BaSrRhH5 (Imm2), -2.4% uniaxial strain along [100] by EV93 => computed smallest direct gap 0.764 eV
triclinic C10H20N6NiO8S2 (P-1), under 1 GPa by DSH => computed smallest direct gap 7.106 eV
monoclinic ordered InSe0.5S0.5 (P2/m) by PBEsol => computed smallest direct gap 1.190 eV
orthorhombic CN2OS2 (P2_12_12_1) by N12-SX => computed smallest direct gap 3.470 eV, median of the optical transition energies 7.467 eV
Cd3ZnSSe3 (P3m1), -0.75% uniaxial strain along [1-100] by HSE06 => computed smallest direct gap 1.542 eV, total energy per atom referenced to zero strain 0.289 meV per atom, stress along the uniaxial loading direction (positive for tension) -0.357 GPa
trigonal CaBeSbH (P3m1) by TASK => computed smallest direct gap 2.540 eV
orthorhombic copper zinc silicon sulfide (Cu2ZnSiS4) (Pmn2_1), +4.5% axial strain along [010] at fixed cross-section by HSE06 => computed smallest direct gap 2.603 eV; vs experiment: unstrained Cu2ZnSiS4 (wurtz-stannite, Pmn21): smallest direct gap 3.32 eV (300 K)
monoclinic C6ClI2N3O6 (C2) by LDA => computed smallest direct gap 1.835 eV
orthorhombic hafnium dichloride (HfCl2) (Fmm2), in the TiCl2 lattice by r2SCANh+SOC => computed smallest direct gap 2.253 eV
triclinic As4SeO7 (P-1) by HSE06+D3(BJ) => computed smallest direct gap 3.658 eV
trigonal Cd3Zn5S6Te2 (P3m1), biaxially strained by +1.6% in the (0001) plane by LDA (remark: doubtful: the gap is so narrow that the bands may be crossed or inverted) => computed smallest direct gap 0.100 eV
triclinic C9H8ClNO3 (P-1) by DD-RSH-CAM => computed smallest direct gap 6.348 eV
Ba2SeH2 (I4/mmm), +1.6% uniaxial strain along [100] by HSE06 => computed smallest direct gap 2.950 eV, total energy per atom referenced to zero strain 1.307 meV per atom, stress along the uniaxial loading direction (positive for tension) 1.156 GPa
tetragonal ordered Ga0.8Al0.2P (I-4m2), under 1.5 GPa by DD-r2SCANH => computed smallest direct gap 2.307 eV, median of the optical transition energies 5.531 eV
wurtzite ZnO (P63mc) by LDA => computed smallest direct gap 0.786 eV; vs experiment: band gap 3.35 eV (wurtzite, 300 K, direct)
cubic silver tantalate, in the KTaO3 lattice by B3LYP => computed smallest direct gap 4.027 eV, GH 97.29 GPa, E_VRH 250.4 GPa, elastic tensor component C11 394.1 GPa, elastic tensor component C12 96.67 GPa, elastic tensor component C44 72.75 GPa
KAgC2 (P42/mmc) by HSE12s => computed smallest direct gap 3.871 eV, median of the optical transition energies 7.181 eV
monoclinic Al3BNP3 (Cm), biaxially strained by +2% in the (010) plane by HSE06 => computed smallest direct gap 0.681 eV, median of the optical transition energies 5.722 eV
SeF6 (Im-3m), at 6 GPa by DD-r2SCANH => computed smallest direct gap 11.16 eV
monoclinic C2H9N11O8 (C2/c) by DD-r2SCANH => computed smallest direct gap 6.537 eV
monoclinic K2AgAsSeS3 (Cm) by HSE06 => computed smallest direct gap 1.996 eV, median of the optical transition energies 6.289 eV
rhombohedral TlSbSeTe (R3m) by r2SCAN => computed smallest direct gap 0.265 eV
cubic lead polonide (PbPo) (F-43m) by HSE06 => computed smallest direct gap 1.268 eV, harmonic average of the effective mass of holes over crystal directions 0.335 mₑ
orthorhombic C2HgN2O2 (Cmce) by HSE06+D3(BJ) => computed smallest direct gap 5.035 eV; vs experiment: optical gap 4.4 eV (optical measurement)